Simulation summary

RbTl₃Mn₂Cl₉ (space group P3̄m1, no. 164); r2SCAN+U+rVV10; net magnetization 0.60 μB per atom
Zn2PaPuO8 (space group Cmmm); DFT (r2SCAN); net magnetization 0.08 μB per atom
Sc₅HfIn₄ (space group P4/mmm, no. 123); DFT (r2SCAN); net magnetization 0.00 μB per atom
La₅Mg₂In (space group I4/mmm, no. 139); DFT (r2SCAN); net magnetization 0.00 μB per atom
CsLaCuF₆ (space group Imma, no. 74); r2SCAN+U; net magnetization 0.00 μB per atom
FeHC₅O₄ (space group C2/m, no. 12); DFT (r2SCAN); net magnetization 0.36 μB per atom
Cu₃Co₃Te₂O₁₂ (space group I2₁3, no. 199); r2SCAN+U; net magnetization 0.15 μB per atom
Ca2TaVO6 (space group P-1); r2SCAN+U; net magnetization 0.00 μB per atom
Co₂Pd₅Pt₄ (space group P2/m, no. 10); DFT (r2SCAN); net magnetization 0.69 μB per atom
perovskite CuSeO₃; DFT (r2SCAN); net magnetization 0.20 μB per atom [experiment: saturation moment per atom 0.14 μB (powder, magnetometry)]
Cs2KUCl6 (space group Fm-3m); r2SCAN+U; net magnetization 0.30 μB per atom
CsEuBi (space group P4/nmm, no. 129); r2SCAN+rVV10; net magnetization 2.33 μB per atom